Formula & Symmetry & Case & Method & Remark & Result & experiment \\
\hline
GaAlP2 & P3m1 & (11-20) surface, 3.9 Å film & revPBE+D3 & - & electron affinity χ 3.66 eV & - \\
Nb & Im-3m & (110) surface, 11.7 Å film & DFT (PBEsol) & doubtful: it includes the strain energy of another functional's geometry & E$_{surf}$ 2.44 J m⁻² & Nb (Im-3m): mean surface energy 2.1 J/m² (high temperature, printed temperature unit doubtful) \\
rhombohedral SiGe$_{7}$ & R3, no. 146 & - & DFT (PBE) & - & density of states within about 0.4 eV of the Fermi energy 0.202 states/eV per atom; mixing enthalpy (reference states: Si and Ge, both in space group Ia$\bar{3}$) 10.93 meV/atom & - \\
MgEu & Pm-3m & (110) surface, 11.3 Å film & MACE-MPA-0 (machine-learned potential) & - & E$_{surf}$ 0.53 J m⁻² & - \\
tetragonal WMo$_{4}$ (110) & I4/m, no. 87 & 14.8 Å thick film & DFT (LDA) & - & E$_{surf}$ 3.63 J m⁻² & - \\
trigonal MoVS$_{4}$ & P$\bar{3}$m1, no. 164 & - & DFT (r2SCAN) & - & density of states within about 0.4 eV of the Fermi energy 0.143 states/eV per atom; spin polarization ratio near the Fermi energy -34.16 %; maximum atom-resolved spin moment 0.971 μB & - \\
tetragonal Ge$_{2}$TeS & P4/mmm, no. 123 & - & PBEsol0 & doubtful: it includes the strain energy of another functional's geometry & ΔH$_{mix}$ relative to GeS (Fm$\bar{3}$m) and GeTe (Fm$\bar{3}$m) 105.5 meV/atom & - \\
PbSe & - & (110) film, about 13 Å thick, with Ge for the outermost Pb & HSE06@PBE & - & electron affinity χ 4.56 eV & - \\
tetragonal RbCuTe (100) & P4/nmm, no. 129 & 9.4 Å thick film & DFT (PBEsol) & - & calculated bandgap energy 0.64 eV & - \\
tetragonal Ca$_{2}$MnFeSi$_{2}$ & P$\bar{4}$m2, no. 115 & Ni$_{\mathrm{Fe}}$ center, 1 out of 4 & DFT (PBE) & - & density of states within about 0.4 eV of the Fermi energy 0.652 states/eV per atom; spin polarization ratio near the Fermi energy -15.19 %; total magnetic moment per cell 11.04 μB; maximum atom-resolved spin moment 2.225 μB & - \\
fcc La & - & - & DFT (PBEsol) & - & density of states within about 0.4 eV of the Fermi energy 1.625 states/eV per atom & - \\
trigonal Al$_{2}$GaB$_{3}$N$_{3}$P$_{3}$ (10$\bar{1}$0) & P31m, no. 157 & 9.6 Å thick film & DFT (r2SCAN) & - & electron affinity χ 3.34 eV & - \\
Li & Im-3m & (110) surface, 7.3 Å film & DFT (PBE) & - & density of states within about 0.2 eV of the Fermi energy 0.524 states/eV per atom & - \\
Li3Ga2AlO6 & C2/m & - & MACE-MPA-0+D3(BJ) (machine-learned potential) & - & VRH shear modulus G 100.2 GPa; VRH Young's modulus 247.7 GPa & - \\
monoclinic Sc$_{2}$Ta$_{2}$AlGa$_{3}$Si$_{4}$ & C2, no. 5 & - & DFT (PBEsol) & doubtful: it includes the strain energy of another functional's geometry & ΔH$_{mix}$ relative to ScTaGa$_{2}$Si$_{2}$ (C2) and ScTaAl$_{2}$Si$_{2}$ (C2) 0.569 meV/atom & - \\
monoclinic SnPtS$_{4}$ & P2/m, no. 10 & - & DFT (LDA) & - & calculated bandgap energy 0.58 eV & - \\
tetragonal RuRhAl & I4mm, no. 107 & Vac$_{\mathrm{Ru}}$ (q = 0) center, simulation box of 27 atoms & SCAN & - & density of states within about 0.4 eV of the Fermi energy 1.032 states/eV per atom & - \\
monoclinic NiCu$_{5}$ (100) & C2/m, no. 12 & 4.1 Å thick film & PET-MAD-S 1.6 (machine-learned potential) & - & E$_{surf}$ 1.73 J m⁻² & - \\
Zn3SiSe & P3m1 & sheet, 2 layers & r2SCAN+D3(BJ) & - & density of states within about 0.2 eV of the Fermi energy 0.184 states/eV per atom & - \\
monoclinic ZrTiGeSi$_{3}$ (100) & C2, no. 5 & 4.4 Å thick film & PET-OMat-S (machine-learned potential) & - & E$_{surf}$ 1.33 J m⁻² & - \\
orthorhombic PtSi (001) & - & 12.0 Å thick film & DFT (r2SCAN) & - & calculated bandgap energy 0.00 eV & bulk PtSi (B31, Pnma): band gap 0 eV (a metal, no gap) \\
Ni (110) & - & 7.3 Å thick film & EAM (force field) & - & E$_{surf}$ 1.98 J m⁻² & Ni (Fm-3m): mean surface energy 1.86 J/m² (in ultra high vacuum or helium) \\
monoclinic W$_{2}$MoS$_{4}$Se$_{2}$ & Cm, no. 8 & sheet, 2L & DFT (LDA) & doubtful & electron affinity χ 4.74 eV & - \\
trigonal HfTiVN$_{3}$ (11$\bar{2}$0) & P3m1, no. 156 & 6.1 Å thick film & PET-OMat-S (machine-learned potential) & - & E$_{surf}$ 2.32 J m⁻² & - \\
monoclinic CdHgZn$_{2}$S$_{4}$ & Cm, no. 8 & - & DFT (PBEsol) & - & unit-cell edge length a 14.78 angstrom; b-axis lattice constant 3.941 angstrom; lattice parameter c 6.817 angstrom; crystallographic density D$_{x}$ 5.393 g/cm^3; mean NN distance 2.373 angstrom; conventional unit cell angle β 117.5 degrees & - \\
alpha-quartz GeO$_{2}$ & P3$_{2}$21, no. 154 & - & HSE06@PBE & - & calculated bandgap energy 5.27 eV & band gap 6.6 eV (hexagonal, quartz type) \\
rhombohedral Ag (10$\bar{1}$1) & R$\bar{3}$m, no. 166 & 7.4 Å thick film & DFT (r2SCAN) & - & mean NN distance 2.855 angstrom; slab thickness between the outermost nuclei 5.825 angstrom; shortest interatomic distance 2.836 angstrom & - \\
rhombohedral GeS & R3m, no. 160 & sheet, 2L & PBE0@PBE & - & calculated E$_{g}$ (direct) 3.298 eV & bulk GeS (Pnma): smallest direct gap 1.59 eV (single crystal, 295 K, photoreflectance) \\
TiWO5 & Pmn21 & F substituting for O (next to 1 Ti and 1 W), 10% F & r2SCAN+SOC & - & density of states within about 0.4 eV of the Fermi energy 0.188 states/eV per atom & - \\
purple plague (Al2Au) & Fm-3m & (111) surface, 10.4 Å film & DFT (LDA) & doubtful & density of states within about 0.2 eV of the Fermi energy 0.486 states/eV per atom & - \\
rhombohedral NaNbO$_{3}$ (11$\bar{2}$0) & R3c, no. 161 & 5.5 Å thick film & DFT (PBEsol) & - & E$_{surf}$ 0.77 J m⁻² & - \\
orthorhombic Ti$_{2}$WGe$_{6}$ & C222, no. 21 & - & DFT (PBEsol) & - & unit-cell edge length a 4.857 angstrom; b-axis lattice constant 8.427 angstrom; lattice parameter c 6.692 angstrom; crystallographic density D$_{x}$ 8.674 g/cm^3; mean NN distance 2.627 angstrom; shortest interatomic distance 2.624 angstrom & - \\